Calculated properties

| crystal | symmetry | system | theory | remark | result | experiment |
|---|---|---|---|---|---|---|
| CdPtSn | F4̄3m | - | PBEsol | - | lowest optical phonon at the zone centre (negative if imaginary) 135.6 cm⁻¹ | - |
| HgF | I4/mmm | - | optPBE-vdW | - | lowest optical phonon at the zone centre (negative if imaginary) 40.91 cm⁻¹ | - |
| Ti₂Nb₂IrCu | P4/mmm | - | PBEsol | - | lowest optical phonon at the zone centre (negative if imaginary) 95.10 cm⁻¹ | - |
| Co4ZnIn3 | P4/mmm | - | HSE06 | - | lowest optical phonon at the zone centre (negative if imaginary) 82.23 cm⁻¹ | - |
| NaBe₄As₃ | P4/mmm | - | PBEsol | - | lowest optical phonon at the zone centre (negative if imaginary) 62.42 cm⁻¹ | - |
| InGa₅P₆ | Pmm2 | - | PBEsol | - | lowest optical phonon at the zone centre (negative if imaginary) 62.75 cm⁻¹ | - |
| MgHgS₂ | P3m1 | - | LDA | - | lowest optical phonon at the zone centre (negative if imaginary) 38.88 cm⁻¹ | - |
| Pb₃Sn₂MgS₆ | C2/m | - | PBEsol | - | lowest optical phonon at the zone centre (negative if imaginary) 40.05 cm⁻¹ | - |
| CdHgZnTe₃ | P3m1 | - | LDA | - | lowest optical phonon at the zone centre (negative if imaginary) 22.41 cm⁻¹ | - |
| Bi₂AsSeCl | I4̄m2 | - | PET-OMat-S (machine-learned potential) | - | lowest optical phonon at the zone centre (negative if imaginary) -81.25 cm⁻¹ | - |
| Pt₂CoAl₃ | P4/mmm | - | MACE-MPA-0 (machine-learned potential) | - | lowest optical phonon at the zone centre (negative if imaginary) 46.92 cm⁻¹ | - |
| Tl₂CrFCl₃ | Immm | - | PBEsol | doubtful: it relaxed to a cell whose proportions differ from the given one's by over 8% | lowest optical phonon at the zone centre (negative if imaginary) 25.84 cm⁻¹ | - |
| CuCo₃Al₂ | P4/mmm | - | MACE-MPA-0 (machine-learned potential) | - | lowest optical phonon at the zone centre (negative if imaginary) 147.2 cm⁻¹ | - |
| CoGa₂SSe₃ | P1 | - | PET-OMat-S+D3(BJ) (machine-learned potential) | not the ground state | lowest optical phonon at the zone centre (negative if imaginary) 83.55 cm⁻¹ | - |
| tetragonal GeO₂ | - | +1% axial strain along [100] at fixed cross-section | PBEsol | - | lowest optical phonon at the zone centre (negative if imaginary) 155.2 cm⁻¹; mean electronic relative permittivity 4.451; long-wavelength refractive index (mean over directions) 2.110 | unstrained GeO2 (P42/mnm): electronic permittivity = 4.4 (along c); unstrained GeO2 (tetragonal, rutile, P42/mnm): refractive index = 2.05 |
| RuNiPtAl | F-43m | - | SOGGA | - | lowest optical phonon at the zone centre (negative if imaginary) 147.5 cm⁻¹ | - |
| Ca₂AuC | Cmcm | - | PET-MAD-S 1.6 (machine-learned potential) | - | lowest optical phonon at the zone centre (negative if imaginary) 53.59 cm⁻¹ | - |
| RhCu₇ | P6̄m2 | - | PET-OMat-S (machine-learned potential) | - | lowest optical phonon at the zone centre (negative if imaginary) -72.76 cm⁻¹ | - |
| TiTaCo₃Cu | R3m | - | EAM (force field) | - | lowest optical phonon at the zone centre (negative if imaginary) 59.75 cm⁻¹ | - |
| Cs2AuRhCl6 | Fm-3m | - | PBEsol | - | lowest optical phonon at the zone centre (negative if imaginary) 47.42 cm⁻¹; reflectance at 589 nm 50.37 %; refractive index at 589 nm 1.373; extinction coefficient at 589 nm 2.331; refractive index at 193 nm 2.126; extinction coefficient at 193 nm 0.418 | - |
| Cs3RhF6 | R-3 | - | PET-MAD-S 1.6 (machine-learned potential) | - | lowest optical phonon at the zone centre (negative if imaginary) 51.22 cm⁻¹ | - |
| NbCo₂Ge | Fm3̄m | - | PBEsol | - | lowest optical phonon at the zone centre (negative if imaginary) 83.74 cm⁻¹; reflectance at 589 nm 56.22 %; refractive index at 589 nm 4.931; extinction coefficient at 589 nm 3.143; refractive index at 193 nm 1.597; extinction coefficient at 193 nm 2.402 | - |
| Fe₅CoPt₆ | Immm | - | PET-OMat-S (machine-learned potential) | - | lowest optical phonon at the zone centre (negative if imaginary) 80.40 cm⁻¹ | - |
| BaSiF | R-3m | - | PET-MAD-S 1.6 (machine-learned potential) | - | lowest optical phonon at the zone centre (negative if imaginary) 76.67 cm⁻¹ | - |
| TaTiSi | P6̄2m | - | PET-OMat-S (machine-learned potential) | - | lowest optical phonon at the zone centre (negative if imaginary) 116.8 cm⁻¹ | - |
| ReFe5Ni | R3m | - | MACE-MPA-0 (machine-learned potential) | - | lowest optical phonon at the zone centre (negative if imaginary) 27.26 cm⁻¹ | - |
| TaWCr2C4 | C2/m | - | PBEsol | - | lowest optical phonon at the zone centre (negative if imaginary) 62.30 cm⁻¹ | - |
| ZrTiSi | Pnma | - | MACE-MPA-0 (machine-learned potential) | - | lowest optical phonon at the zone centre (negative if imaginary) 104.5 cm⁻¹ | - |
| Sc₅Mn₄Cu | P4/mmm | - | SevenNet-0 (machine-learned potential) | - | lowest optical phonon at the zone centre (negative if imaginary) 43.05 cm⁻¹ | - |
| CrZn₆Ga₆ | C2/m | - | MACE-MPA-0 (machine-learned potential) | - | lowest optical phonon at the zone centre (negative if imaginary) 35.11 cm⁻¹ | - |
| Cd3ZnSe2Te2 | R3m | - | PET-OMat-S (machine-learned potential) | - | lowest optical phonon at the zone centre (negative if imaginary) 25.91 cm⁻¹ | - |
| C₂H₁₂Ga₂N₂ | P2₁/c | - | r²SCAN+D3(BJ) | - | lowest optical phonon at the zone centre (negative if imaginary) 41.09 cm⁻¹ | - |